Calculated properties

PET-OMAD-S (machine-learned potential) run on CoAgAl (space group No. 107), [001] axis strained uniaxially by -1.6% finished: cell volume per atom = 13.3 Å^3/atom
PET-OMAD-S (machine-learned potential) run on W2Mo3 (space group No. 12) finished: cell volume per atom = 15.5 Å^3/atom
PET-OMat-S (machine-learned potential) run on LaZn2Pt3 (space group No. 65) finished: cell volume per atom = 18.5 Å^3/atom
PET-MAD-S 1.6 (machine-learned potential) run on Sr2NBr (space group No. 166) finished: formation energy = -1.59 eV/atom
vdW-DF2 run on Lu2GaScO6 (space group No. 187), [1-100] axis strained uniaxially by +4.5% finished: hole effective mass (harmonic mean over directions) = 1.333 mₑ
HSE06 run on GeBiSbTe4, atomically thin sheet, biaxial in-plane strain ε = +2.4% finished: calculated direct band gap = 0.667 eV
PBEsol run on InGaAlP3 (space group No. 44) finished: cell volume per atom = 21.9 Å^3/atom
PET-OMat-S (machine-learned potential) run on Ga4N3P (space group Amm2) finished: formation energy = -0.28 eV/atom
PET-OMAD-S (machine-learned potential) run on BeO (space group No. 136) finished: E − EWZ = 17.27 meV per atom
PBEsol run on ZrSi2N4 (space group No. 160) finished: calculated band gap = 2.10 eV
SevenNet-0 (machine-learned potential) run on CuMnSb (space group I-4m2), +3% uniaxial strain along [110] finished: E_strain = 2.565 meV per atom, longitudinal stress in uniaxial tension (+) or compression (−) = 1.527 GPa
LDA (VWN) run on ScGe2SbS5, sheet (remark: doubtful: the result may have an error that comes from the set-up or the analysis) finished: electron band mass = 1.36 mₑ
r2SCAN run on MnBi2Te4 (space group No. 166), +3% (0001) biaxial strain finished: maximum site-projected spin moment = 4.392 Bohr magnetons; vs measured: unstrained MnBi2Te4 (R-3m): ordered moment = 4.04 μB (for Mn, 10 K, neutron powder diffraction)
rSCAN run on WS2, sheet finished: electron affinity χ = 4.08 eV
EAM (force field) run on W finished: cell volume per atom = 15.9 Å^3/atom; vs measured: volume = 15.85 Å³/atom (diffraction)
PBE run on PtNi3Si4 (space group No. 6) finished: cell volume per atom = 13.0 Å^3/atom
r2SCAN+D3(BJ)-ATM run on Nb2SeS (space group No. 187) finished: near-Fermi-level density of states (DOS, window half-width ≈ 0.2 eV) = 0.693 states/eV per atom, avg. Fermi velocity vF = 4.825 10⁵ m/s
PET-OMat-S (machine-learned potential) run on InMnO3 (space group No. 62) (remark: without LO-TO splitting) finished: highest phonon wavenumber at q = 0 (without LO–TO splitting) = 578 cm^-1; vs measured: InMnO3 (hexagonal ferroelectric P6_3cm, P63cm): highest zone-centre phonon = 680 cm⁻¹ (10 K, polarised Raman spectroscopy)
Stillinger-Weber (force field) run on CdHgS2 (space group No. 31) (remark: without LO-TO splitting) finished: highest phonon wavenumber at q = 0 (without LO–TO splitting) = 371 cm^-1
PBEsol+U run on CdZnSe2 (space group No. 156) finished: calculated band gap = 0.69 eV; vs measured: CdZnSe2 (alloy, F-43m): band gap = 2.1 eV (experimental value quoted from Adachi's 2009 compilation)
LDA run on HfWO5 (space group No. 107) finished: formation energy = -2.88 eV/atom
PBEsol run on InGa5As6 (space group No. 156) finished: bulk modulus B = 64 GPa
Tersoff (force field) run on Ge9Si (space group No. 160) finished: single-crystal elastic constant C44 = 53.12 GPa, ν_VRH = 0.202, empirically estimated Vickers hardness = 8.729 GPa, longitudinal wave velocity of the polycrystalline aggregate = 5.529 km/s, transverse sound velocity vt of the polycrystalline aggregate = 3.378 km/s, θD from elastic constants = 394.3 K
PBEsol run on cuprite Cu2O finished: lowest Γ-point phonon frequency excluding acoustic modes (imaginary reported as negative) = 64.60 cm^-1
PBEsol run on Ta4W4SiCN4 (space group No. 21) finished: near-Fermi-level density of states (DOS, window half-width ≈ 0.4 eV) = 0.450 states/eV per atom
LDA run on TiPtSe4 (space group No. 10), at a pressure of 4 GPa (remark: doubtful) finished: near-Fermi-level density of states (DOS, window half-width ≈ 0.2 eV) = 0.307 states/eV per atom
PW91 run on BAlP2 (space group No. 156) finished: calculated band gap = 0.50 eV
r2SCAN run on WMoS2Se2 (space group No. 187) finished: electron band mass = 0.44 mₑ
HSE06+D3(BJ)-ATM run on CaTiO3 (space group P4mm) finished: calculated direct band gap = 4.486 eV; vs measured: CaTiO3 (orthorhombic perovskite, Pnma): smallest direct gap = 3.5 eV (Gamma-Gamma, approximate)
PBEsol run on HfGeO4 (space group No. 113) finished: static εr = 24.2
PBEsol run on SrCaAsBr (space group Pmm2), on the lattice of SrCaAsI finished: shear modulus (VRH average) = 3.08 GPa, E_VRH = 8.64 GPa, ν_VRH = 0.402, longitudinal wave velocity of the polycrystalline aggregate = 2.632 km/s, transverse sound velocity vt of the polycrystalline aggregate = 1.066 km/s
PBE run on AsNbO4 (space group No. 65), keeping the SbNbO4 lattice finished: calculated band gap = 0.96 eV